Li8Nd7Ge10 (Cmmm): theory against experiment

Volume
- calculated, DFT-r2SCAN: 20.44 Å³/atom
- lab: 20.40 Å³/atom (200 K, diffraction)